First-principles data

InAl4Sb5 in Imm2 by LDA → atomic volume 29.3 Å³ per atom
LaCo2Si in No. 166 by HSE → computed band-gap energy 0.00 eV
ZnN6 in C2, -2.4% biaxial strain in the (001) plane by HSE06+BSE → E_b (lowest direct exciton) 2.076 eV, index of refraction n at a wavelength of 589 nm accounting for electron-hole attraction 1.870
W2Ru3Al in No. 123, on the lattice of Ti2Ru3Al by rev-vdW-DF2 → near-Fermi-level density of states (DOS, window half-width ≈ 0.2 eV) 1.059 states/eV per atom
NbMoSe3Te in P3m1, -3% biaxial strain in the (0001) plane by rev-vdW-DF2 → atomic volume 21.9 Å³ per atom
Y5InN6 in P2/m, +0.8% biaxial strain in the (010) plane by HSE → atomic volume 14.4 Å³ per atom
perovskite potassium zinc fluoride, at 10 GPa by r²SCAN → atomic volume 12.1 Å³ per atom; vs lab value: KZnF3 (Pm-3m) at ambient pressure: volume 13.29 Å³/atom (diffraction)
Rh3Hg2Sb in No. 164 by GGA-PBEsol → computed band-gap energy 0.00 eV
Cd2Hg2SeS2Te in No. 6, +2% uniaxial strain along [010] by SevenNet-l3i5 (machine-learned potential) (remark: without LO-TO splitting) → top zone-centre optical mode 239 cm-1
NaCl2 in No. 139 by HSE → computed smallest direct gap 4.224 eV
GdCoGe3 in No. 42 by HISS → near-Fermi-level density of states (DOS, window half-width ≈ 0.4 eV) 0.221 states/eV per atom, spin polarisation near the Fermi level -0.82 %, maximum local spin moment 7.101 μ_B
Ag3BiSe4 in No. 215 by LDA → atomic volume 27.2 Å³ per atom
CuAgBr2 in No. 115 by PET-OMat-S (machine-learned potential) → atomic volume 26.9 Å³ per atom
KLa2NbO6 in No. 12, +1% biaxial strain in the (001) plane by GGA-PBEsol → computed band-gap energy 3.79 eV
Ca2In2I5Cl in No. 38 by vdW-DF-cx → E_f -1.68 eV atom⁻¹
Ti2NbSi2 in No. 127 by WC → E_f -0.82 eV atom⁻¹
LaIrZn in No. 187, +0.8% uniaxial strain along [1-100] by r²SCAN+SOC → atomic volume 22.0 Å³ per atom
Nb2O2IBr3 in No. 1 by PBEsol+DMFT → largest screened d-shell local moment in the paramagnetic phase 0.059 μ_B, maximum instantaneous local moment of a d shell 1.507 μ_B
Cu2CdSnS2Te2 in No. 42, at 1 GPa by r²SCAN → atomic volume 25.0 Å³ per atom
In3Al5P6Bi2 in No. 160 by HSE → computed band-gap energy 0.00 eV
Ti3VC2Sb2 in No. 156 by r²SCAN → atomic volume 14.5 Å³ per atom
Al3P2As in No. 156, +0.75% uniaxial strain along [1-100] by HSE → computed band-gap energy 2.02 eV
Hg2Zn3S4Se in No. 119 by HSE → computed smallest direct gap 1.250 eV, directionally averaged hole effective mass (harmonic mean) 0.352 m_e
B5P3Sb2 in No. 160, +2% biaxial strain in the (0001) plane by HSE → computed smallest direct gap 1.634 eV, elastic strain energy 12.01 meV per atom, average in-plane stress (σ_xx + σ_yy)/2 (tensile > 0) 6.592 GPa